{"compound": "ThZn4", "space_group": "I4/mmm", "system": "Al substituting for Zn (4-fold site), 1 in 20", "method": "N12", "remark": "doubtful: it includes the strain energy of another functional's geometry", "ΔE_sub [eV]": -0.45}
{"compound": "SnPdSe₃", "space_group": "P2₁/m, monoclinic", "method": "HSE06+D3(BJ)", "calculated energy gap [eV]": 0.00}
{"compound": "(101̄0) MoVF₆ surface", "space_group": "R3̄, rhombohedral", "system": "4.5 Å thick layer", "method": "HISS", "magnetization M [μ_B/atom]": 0.62}
{"compound": "(1 0 0) Al₂Fe₃B₂ surface", "space_group": "Cmmm, orthorhombic", "system": "7.2 Å thick layer", "method": "HSE12", "calculated energy gap [eV]": 0.00}
{"compound": "CsIO₃", "space_group": "Pmn2₁, orthorhombic", "system": "titanium-on-iodine substitution, on 1 of 6 sublattice sites", "method": "HSE06", "calculated widest band gap in the vicinity of the Fermi level [eV]": 2.971, "calculated gap between the highest occupied and lowest unoccupied levels [eV]": 2.971, "total spin moment per cell [μB]": 1, "largest local spin magnetic moment μ_spin [μB]": 0.574, "expt.": "undoped CsIO3 (R3m): band gap = 4.2 eV (powder)"}
{"compound": "Mg5In", "space_group": "Cmmm", "system": "neutral In-on-Mg antisite (site 3 of 3), 36-atom cell, In-rich", "method": "MACE-MPA-0 (machine-learned potential)", "defect formation enthalpy ΔHf [eV]": -0.21}
{"compound": "CuInAl", "space_group": "Ima2, orthorhombic", "method": "r2SCAN", "spectral reflectance at 589 nm [%]": 76.22, "absorption index k at 589 nm": 6.015, "real refractive index (193 nm)": 0.481, "absorption index k at 193 nm": 2.089}
{"compound": "K₂CsBr₃", "space_group": "Immm, orthorhombic", "method": "PBEsol+D3(BJ)", "remark": "doubtful", "harmonic mean of the directional hole effective masses [m_e]": 1.457}
{"compound": "(101̄1) Cu₂Sb₃ surface", "space_group": "R3̄c, rhombohedral", "system": "11.2 Å thick layer", "method": "LDA", "calculated energy gap [eV]": 0.00}
{"compound": "Sc2S3", "space_group": "R-3", "system": "Zr substituting for Sc (site 1 of 3), 1 in 12", "method": "SCAN", "remark": "doubtful: it includes the strain energy of another functional's geometry", "ΔE_sub [eV]": 1.21}
{"compound": "Al₄Pt₄Ba", "space_group": "I4/m, tetragonal", "method": "r²SCAN+SOC", "ΔEf [eV atom⁻¹]": -1.00}
{"compound": "GaAuNi₂", "space_group": "P4/mmm, tetragonal", "system": "neutral gold vacancy defect, 32-atom simulation cell, with respect to the elemental phases", "method": "WC", "remark": "doubtful: it includes the strain energy of another functional's geometry", "defect formation enthalpy ΔHf [eV]": 1.75}